Ga2Rh2Sr (space group #129); r2SCAN+SOC; atomic volume: 19 Å³/atom
CdZr (space group #129); PBEsol; atomic volume: 21 Å³/atom
InKGe2O6 (space group #15); HSE06; atomic volume: 14 Å³/atom
ZnAuCa4 (space group #123); MACE-MPA-0 (machine-learned potential); atomic volume: 30 Å³/atom
Li3Na2SbO5 (space group #8); MACE-MPA-0 (machine-learned potential); atomic volume: 12 Å³/atom
K2InCl3 (space group Immm); MACE-MPA-0 (machine-learned potential); atomic volume: 34 Å³/atom
SnBeSb2 (space group #122); r2SCAN; atomic volume: 28 Å³/atom
GaInSc3N5 (space group #44); PET-MAD-S 1.6 (machine-learned potential); atomic volume: 11 Å³/atom
Sm2O3 (space group #164); PET-OMat-S (machine-learned potential); atomic volume: 15 Å³/atom [lab value: Sm2O3 (C2/m): volume 14.97 Å³/atom (diffraction)]
NiCaSi2 (space group #63); SevenNet-l3i5 (machine-learned potential); atomic volume: 17 Å³/atom
Zn3AuCa (space group #107); PBEsol; atomic volume: 19 Å³/atom
WNiO4 (space group #14); r2SCAN; atomic volume: 11 Å³/atom [lab value: WNiO4 (P2/c): volume 10.65 Å³/atom (diffraction)]